Simulation summary

Zn₃Pb₃SeTe₅ (P3m1) (under 1.5 GPa) was studied in SOGGA, where its V/N equals 32.0 Å3/atom.

Within MACE-MPA-0 (machine-learned potential), SnPb₂CaTe₄ (P4/mmm) (+2.4% (001) biaxial strain, out-of-plane dimension fixed) is found to have a total energy per atom referenced to zero strain of 11.58 meV per atom and an average in-plane stress (tensile positive) of 2.129 GPa.

In2Si2O7 (C2/m) (-2% uniaxial strain along [001]) was studied in PET-MAD-S 1.6 (machine-learned potential), where its V/N equals 11.9 Å3/atom. Measurements on unstrained In2Si2O7 (C2/m) find a volume of 11.89 Å³/atom (300 K, diffraction).

Zn₄SSeTe₂ (Cm) (+3% [010] uniaxial strain) was studied in HSE06, where its V/N equals 25.5 Å3/atom.

strontium aluminate (SrAl₂O₄) (Fd-3m) was studied in r2SCAN, where its V/N equals 11.6 Å3/atom. Experiment gives SrAl2O4 (P21) a volume of 13.71 Å³/atom (diffraction).

Within HSE06, hafnium disulfide (HfS₂) (Fd-3m) is found to have a computed Eg^dir of 1.402 eV.

BaCd3S4 (P4/mmm) (at 2 GPa) was studied in MACE-MPA-0 (machine-learned potential), where its V/N equals 23.7 Å3/atom.

wurtzite indium arsenide ([11-20] axis strained by +2%, remaining dimensions unchanged) was studied in GFN1-xTB (tight binding) (remark: without LO-TO splitting), where its highest Γ-point phonon frequency equals 225 cm^-1. When InAs (P63mc) is measured, the highest zone-centre phonon is 217.2 cm⁻¹ (nanostructure, 78 K, Raman scattering).

mercury selenide (HgSe) (Pnma) (-2.25% (100) biaxial strain) was studied in PET-OMAD-S+D3(BJ) (machine-learned potential) (remark: doubtful: it relaxed to a cell whose proportions differ from the given one's by over 8%), where its total energy per atom referenced to zero strain equals 4.622 meV per atom and its average in-plane stress (tensile positive) equals -1.249 GPa.

Within HSE06, HgLi₂SiS₂Se₂ (C2) is found to have a computed Eg^dir of 2.587 eV.

Ti2Se3 (R-3c) (-0.5% biaxial strain in the (0001) plane) was studied in r2SCAN (remark: without LO-TO splitting), where its highest Γ-point phonon frequency equals 313 cm^-1.

SiSn (P3m1) (+2.4% (10-10) biaxial strain, out-of-plane dimension fixed) was studied in PBEsol (remark: doubtful), where its intrinsic resistivity at 300 K equals 70.3 uOhm cm.